Formula  Symmetry  Case  Functional  Calculated band gap [eV]  experiment
MgZn4Se4Te  Imm2  -  DFT-PBEsol  1.12  -
MgHgS2  Pmc21  -  HSEsol  2.18  -
Ga8TeSe7  P3m1, no. 156  -0.75% [11-20] uniaxial strain  B3LYP+SOC  1.40  -
InAlP2  P3m1, no. 156  at 2 GPa  GLLB-SC  2.47  In0.5Al0.5P (zincblende random alloy, F-43m): smallest direct gap 2.6 eV (film, low-temperature optical absorption)
NaLi2BN2  I4/mmm, no. 139  -  DFT-PBEsol  2.20  -
CdZn3O4  R3m, no. 160  -1.6% biaxial strain parallel to (11-20)  hybrid DFT (HSE06)  1.67  CdZn3O4 (alloy, P63mc): band gap 2.46 eV (film, near-band-edge luminescence)
alpha-Rh2As  -  -  DFT (r2SCAN)  0.00  -
Pt5Se6Te4  P3m1, no. 156  at 1 GPa  r2SCAN+D3(BJ)  0.00  -
GeSiC2  R3m, no. 160  uniaxial ε_[0001] = +1%, ε⊥ = 0  hybrid DFT (HSE06)  1.08  -
gallium orthoarsenate (GaAsO4)  F-43m, no. 216  -  DFT-PBEsol  2.77  -
Al3N2P  P3m1  -  TPSS  0.00  -
Ag3Sb  Pmmn, no. 59  +0.75% biaxial strain parallel to (010)  MS0  0.00  unstrained Ag3Sb (phase not stated): band gap 0 eV (metallic, no gap)
NaGaSe2  I-42d, no. 122  -  DFT (r2SCAN)  2.40  -
Cu4As  I4/m, no. 87  uniaxial ε_[110] = +2.4%, ε⊥ = 0  DFT (r2SCAN)  0.00  -
Ba2OPo  P4/nmm, no. 129  -  hybrid DFT (HSE06)  2.43  -
AgLi2LaP2  P-3m1, no. 164  constrained to the NaLi2LaP2 lattice  evGW@r2SCAN  0.84  -
CaCuIn5  P4/mmm, no. 123  -  DFT-PBEsol  0.00  -
Pt3Ag2Cu  P-3m1  +1% uniaxial strain along [11-20]  hybrid DFT (HSE06)  0.00  -
AgAl3As2Te2  P-4m2, no. 115  +1.6% biaxial strain parallel to (100)  hybrid DFT (HSE06)  1.44  -
Cs2Li4Br5Cl  I-42m  -  hybrid DFT (HSE06)  5.89  -
Hg3SSe2  P31m, no. 157  -  hybrid DFT (HSE06)  0.00  -
ZrTa2SiC2  P63mc  -  HISS  0.00  -
LaCuSb  P-6m2  on the lattice of LaPtSb  DFT-PBEsol  0.00  -
Cs2SnCl4I2  I4/mmm, no. 139  -  SCAN0  3.37  -
NaCu2PSe2S2  Fmm2, no. 42  -  hybrid DFT (HSE06)  2.50  -
delafossite InCuO2  -  -  HSEsol  1.61  -
Ni3Ga2Zn  P-3m1, no. 164  -  DFT (r2SCAN)  0.00  -
zinc-blende GaSb  F-43m  at 3 GPa  r2SCAN+D4  0.81  GaSb (sphalerite, F-43m) at ambient pressure: band gap 0.68 eV (298 K)
MgHgSn2As3P  P1  +0.75% biaxial strain in the (001) plane  PBEsol0+SOC  1.23  -
c-boron nitride  -  uniaxial ε_[001] = +2.4%, ε⊥ = 0  optB88-vdW  4.45  unstrained BN (cubic, F-43m): band gap 6.36 eV (indirect)
Sb4Te3  R-3m, no. 166  at 1.5 GPa  r2SCAN+D4  0.00  -
Pb3HgSe2Te2  P3m1, no. 156  -  rev-vdW-DF2  0.68  -